DFT results

DFT-HSE06 gives Li2CaSiO4 (space group I-42m) a calculated band gap E_g of 7.29 eV.

DFT-r2SCAN gives Nb2Sn (space group I4/mmm, No. 139) a calculated band gap E_g of 0.00 eV.

DFT-PBEsol predicts that CeRu2Si2 (space group I4/mmm, No. 139) has a calculated band gap E_g of 0.00 eV. Experimentally, CeRu2Si2 (I4/mmm) has a band gap of 0 eV (a metal, no gap).

r2SCANh gives Ba2BiScO6 (space group Fm-3m) a calculated band gap E_g of 3.38 eV.

evGW0 predicts that pyrochlore Sc2Ge2O7 has a calculated band gap E_g of 6.96 eV.

G0W0 with spin-orbit coupling gives Lu3B5O12 (space group Pmna, No. 53) a calculated band gap E_g of 8.18 eV.

DFT-r2SCAN gives trigonal Y2O2S a calculated band gap E_g of 3.41 eV. When Y2O2S (P-3m1) is measured, the band gap is 4.7 eV.

r2SCAN+U predicts that Ba5Cr5O14 (space group P-3m1, No. 164) has a calculated band gap E_g of 0.21 eV.

DFT-HSE06 predicts that AgHgSI (space group P2_12_12_1, No. 19) has a calculated band gap E_g of 2.56 eV.

DFT-HSE06 gives Rb2GeS3 (space group C2/m, No. 12) a calculated band gap E_g of 3.44 eV.

DD-RSH-CAM with spin-orbit coupling gives AgAlSiTe4 (space group I-4, No. 82) a calculated band gap E_g of 1.79 eV.

HSE06+D3 gives HgZnGe2As4 (space group I-4, No. 82) a calculated band gap E_g of 0.64 eV.

DFT-r2SCAN predicts that La4MgMo2O12 (space group C2/m, No. 12) has a calculated band gap E_g of 1.68 eV.

DFT-HSE06 gives W3MoSe8 (space group P-6m2) a calculated band gap E_g of 1.43 eV.

r2SCAN+rVV10 gives Ti4TaC4 (space group I4/m, No. 87) a calculated band gap E_g of 0.00 eV.

DFT-HSE06 predicts that CdGeAsP (space group I2_12_12_1, No. 24) has a calculated band gap E_g of 1.05 eV.

r2SCAN+U gives CrZrSbO6 (space group P4_2nm, No. 102) a calculated band gap E_g of 2.93 eV.

DFT-HSE06 gives Rh2UO6 (space group P42/mnm) a calculated band gap E_g of 2.06 eV.

DFT-r2SCAN gives Li2CoIn8 (space group P4/mmm, No. 123) a calculated band gap E_g of 0.00 eV.

DFT-HSE06 gives In2TeSe4 (space group I4/m) a calculated band gap E_g of 2.05 eV.

DFT-HSE06 gives calcite-type AlBO3 a calculated band gap E_g of 7.94 eV.

r2SCANh gives Sr6CdSn(BO3)6 (space group R-3, No. 148) a calculated band gap E_g of 5.42 eV.

DFT-HSE06 gives InV2O5 (space group Cmcm, No. 63) a calculated band gap E_g of 0.00 eV.

HSEsol predicts that LaGaTe2 (space group R-3m, No. 166) has a calculated band gap E_g of 0.57 eV.